Calculated properties

crystal & space group & case & experimental value & functional & result \\
\hline
LiNbO3-type magnesium metatitanate & - & - & MgTiO3 (geikielite (hexagonal), R-3): refractive index 2.19 (mean index) & HSE06, of the electrons alone, at long wavelengths & linear birefringence 0.104; n 2.084 \\
InAgSr$_{6}$N$_{2}$ & P$\bar{6}$m2, hexagonal & - & - & DFT (r2SCAN) & current spin polarization P (majority minus minority) 0.0 %; smallest principal plasma frequency 0.83 eV; max. eigenvalue of the ω$_{p}$ tensor 0.97 eV; ρλ figure of merit 149.1 10⁻¹⁶ Ω m²; minimum ρλ over the transport axes 138.9 10⁻¹⁶ Ω m²; ρ × λ (worst-case axis) 174.5 10⁻¹⁶ Ω m² \\
GaInCdTe$_{4}$ & I$\bar{4}$, tetragonal & - & - & r2SCAN+rVV10 & atomic volume 33.3 A^3/atom \\
ThBaF$_{6}$ & P$\bar{6}$m2, hexagonal & - & - & r2SCAN, of the electrons alone, at long wavelengths & n 1.620; linear birefringence 0.006 \\
BiRbCl$_{2}$F$_{2}$ & Cmcm, orthorhombic & - & - & DD-r2SCANH with spin-orbit coupling & energy by which the lowest direct gap exceeds the band gap with the DD-r2SCANH functional 0.00 eV \\
Au$_{3}$Rb$_{2}$ & P4$_{3}$32, cubic & - & - & DFT (r2SCAN) & calculated E$_{g}$ 0.00 eV \\
PtSe & P4/mbm, tetragonal & - & - & hybrid DFT (HSE06) & calculated minimum direct band gap 1.06 eV \\
CuAu-ordered copper gallium disulfide & - & nonmagnetic calculation & CuGaS2 (I-42d): volume 18.75 Å³/atom (diffraction) & hybrid DFT (HSE06) & atomic volume 18.9 A^3/atom \\